First-principles data

Compound; Space group; System; Theory; Remark; Result; measured
MoTeSe; Pmn2₁, orthorhombic; -; PBEsol+DMFT; -; "highest long-lived on-site d-electron moment in the paramagnetic (PM) phase 0.167 μ_B; largest unscreened (instantaneous) d-shell local moment 1.788 μ_B; effective mass enhancement 1.170"; -
Lu2SiSe; R-3m; -; HISS; -; calculated band gap 0.00 eV; -
Fe₃GaSn₂; P6/mmm, hexagonal; -; GGA-PBEsol; not the ground state; "N(E) within ~0.2 eV of EF 0.525 states/eV per atom; spin polarization near the Fermi level -44.30 %; Voigt–Reuss–Hill shear modulus 69.40 GPa; Hill-averaged Young's modulus 177.7 GPa; elastic constant C11 241.3 GPa; elastic constant C12 116.7 GPa"; -
NbVRu₃Si₂; R3m, rhombohedral; +3% isotropic strain within the (0001) plane; GGA-PBEsol; -; atomic volume 14.8 Å3/atom; -
C₂₂H₁₀Cl₄N₂; P1̄, triclinic; -; rVV10; doubtful; hole effective mass mh* harmonically averaged over directions 2.652 m0; -
Au₂CuAlTe₄; P1, triclinic; -; MS-B86bl; doubtful: it includes the strain energy of another functional's geometry; E_f -0.18 eV atom⁻¹; -
Sr₂ZrPbO₆; P2₁/c, monoclinic; -; DD-PBE0; -; calculated band gap 4.00 eV; -
C₂₇H₂₂N₂O; P1̄, triclinic; pressure: 1 GPa; PET-MAD-S 1.6+D3(BJ) (machine-learned potential); -; atomic volume 8.3 Å3/atom; C27H22N2O (P-1) at ambient pressure: volume 9.21 Å³/atom (110 K, diffraction)